Calculated properties

Mo5Ge3 (I4/mcm) | DFT-r2SCAN | volume 15.0 Å^3/atom
Bi3Ge6MoO18 (P3) | DFT-r2SCAN | volume 14.6 Å^3/atom
Ga3Ir(NO2)4(NO3)16 (P1) | DFT-r2SCAN | volume 13.0 Å^3/atom
PtGeTe (P213) | r²SCAN+rVV10 | shear modulus 76 GPa | E 191 GPa
(112)-oriented Cu7S4 surface (Pnma) | DFT-r2SCAN | work function φ 5.29 eV
LiAcBi (P-6m2) | r²SCAN+rVV10 | ρ_calc 8.26 g cm⁻³ | formation energy with respect to competing phases -46 meV per atom | crystal binding energy relative to isolated atoms 3.59 eV per atom | density of states at the Fermi level 0.17 per eV per atom
NbTe3 (Cmcm), (010) surface | r²SCAN+D4 | surface energy 0.20 J m⁻²
alpha-boron suboxide | r²SCAN+rVV10 (remark: no self-trapped carrier was found) | stabilisation energy of the self-trapped hole relative to the delocalised hole 0.00 eV
(011)-oriented Sc5SbSe4 surface (Immm) | r²SCAN+rVV10 | surface energy 0.85 J m⁻²
ordered Mg0.5Cd0.5Se (P-4m2), Li_{Mg} center | the study of a defect (r²SCAN+rVV10, against HSE06's band edges, with one trapped carrier's self-interaction removed) | ΔHf of the defect at EF = E_VBM + Eg/2 in its most favorable growth limit 0.37 eV
(100)-oriented Pd13Al2 surface (C2/m) | DFT-r2SCAN | surface energy 1.68 J m⁻²
Sc2GeN (P63/mmc) | DFT-PBEsol | shear modulus 90 GPa | E 219 GPa
(110)-oriented BeGeAs2 surface (I-42d) | DFT-r2SCAN | ionization energy 5.25 eV
AgCu2AsS4 (I-42m), (110) surface | DFT-r2SCAN (remark: may be polar) | surface energy 0.38 J m⁻²
ZrRh3B (Pm-3m), (211) surface | DFT-r2SCAN | surface energy 2.38 J m⁻²
Sr2Bi (I4/mmm) | DFT-r2SCAN | theoretical band-gap energy 0.00 eV
Be35NiSe36 (P1) | DFT-r2SCAN | K0 58 GPa
CsFe2S3 (Cmcm) | DFT-r2SCAN | volume 26.2 Å^3/atom; vs expt.: volume = 25.18 Å³/atom (diffraction)
Sr2Mg17 (R-3m) | r²SCAN+rVV10 | ρ_calc 2.01 g cm⁻³ | crystal binding energy relative to isolated atoms 1.88 eV per atom | density of states at the Fermi level 0.455 per eV per atom
Na3CuCl4 (Pmn21) | DFT-HSE06 | theoretical minimum direct energy gap 3.74 eV
WC-type hafnium monosulfide | DFT-r2SCAN | mean linear thermal expansion coefficient at 300 K within the full quasi-harmonic approximation (r2SCAN) 7.2 ppm/K | absolute ratio of negative- to positive-Grüneisen mode contributions to thermal expansion at 300 K, calculated with r²SCAN 0.00 %
SrYScTe4 (Pnma) | DFT-r2SCAN | shear modulus 23 GPa | E 58 GPa
CuCd2GaSe2S2 (Cm) | DFT-HSE06 | theoretical band-gap energy 0.77 eV
LaMnGe2 (P21/m) | DFT-r2SCAN | magnetic moment 0.00 Bohr magnetons per atom